DFT results

[r²SCAN] Zr2ScCo3 [Immm]: average volume per atom = 15.6 Å^3/atom
[PBEsol] Mg4La2NdAg4 [Immm]: average volume per atom = 24.1 Å^3/atom
[r2SCAN+D4] C₅H₄O₃ [P2₁/c], pressure: 8 GPa: average volume per atom = 7.5 Å^3/atom; vs observed: C5H4O3 (P21/c) at ambient pressure: volume 9.97 Å³/atom (120 K, diffraction)
[HSE06] Cs2PdHg2Cl8 [C2/m]: average volume per atom = 33.0 Å^3/atom
[rMS-RPBEl] SrSi₆ [P4/mmm]: average volume per atom = 19.7 Å^3/atom
[PBEsol] Pb4SSeTe2 [Fmmm]: average volume per atom = 30.2 Å^3/atom
[PET-MAD-S 1.6 (machine-learned potential)] Pb₃MgTeS₂Se [P1], pressure: 1.5 GPa: average volume per atom = 26.5 Å^3/atom
[r²SCAN] VHfO₄ [P4/nmm]: average volume per atom = 9.8 Å^3/atom
[vdW-DF2] CdAgNaSeS [P3m1]: average volume per atom = 25.8 Å^3/atom
[HSE06] K2PbCl4 [C2/m], +0.8% biaxial strain in the (001) plane: average volume per atom = 32.7 Å^3/atom
[GFN1-xTB (tight binding)] TiNb3S8 [P-3m1] (remark: doubtful: it relaxed to a cell whose proportions differ from the given one's by over 8%): average volume per atom = 15.5 Å^3/atom
[r²SCAN] Ta5Ag3 [Cmm2]: average volume per atom = 17.7 Å^3/atom
[rev-vdW-DF2] VZrHfSe₆ [R3]: average volume per atom = 23.2 Å^3/atom
[GFN1-xTB (tight binding)] Ga₂In₂P₃As [Pm]: average volume per atom = 24.2 Å^3/atom
[CHGNet 0.3.0 (machine-learned potential)] Fe₃UB₂ [P6/mmm]: average volume per atom = 10.8 Å^3/atom; vs observed: volume 11.04 Å³/atom (diffraction)
[PBEsol] CuCo₃ [P6₃/mmc]: average volume per atom = 10.6 Å^3/atom
[WC] barium platinate [P6₃/mmc]: average volume per atom = 15.2 Å^3/atom
[AM05] HfSTe [F4̄3m]: average volume per atom = 27.0 Å^3/atom
[r²SCAN] Pb₂NaLiCl₆ [R3], ordered, space group R3, 38% unlike pairs: average volume per atom = 26.8 Å^3/atom
[SevenNet-l3i5+D3(BJ) (machine-learned potential)] carbon dioxide [Pnma], Pna2_1 starting structure (remark: doubtful: it relaxed to a cell whose proportions differ from the given one's by over 8%): average volume per atom = 14.2 Å^3/atom; vs observed: CO2 (Pa-3): volume 14.82 Å³/atom (150 K, diffraction)
[r²SCAN] CoLa₂ [R3̄m]: average volume per atom = 29.6 Å^3/atom
[PBEsol] L21-AlNi₂Ti: average volume per atom = 12.4 Å^3/atom
[HSE06] iridium monosilicide [P2₁/c]: average volume per atom = 13.6 Å^3/atom; vs observed: IrSi (Pnma): volume 13.99 Å³/atom (diffraction)
[PET-OMat-S (machine-learned potential)] Nb₂P₃ [C2/m]: average volume per atom = 18.0 Å^3/atom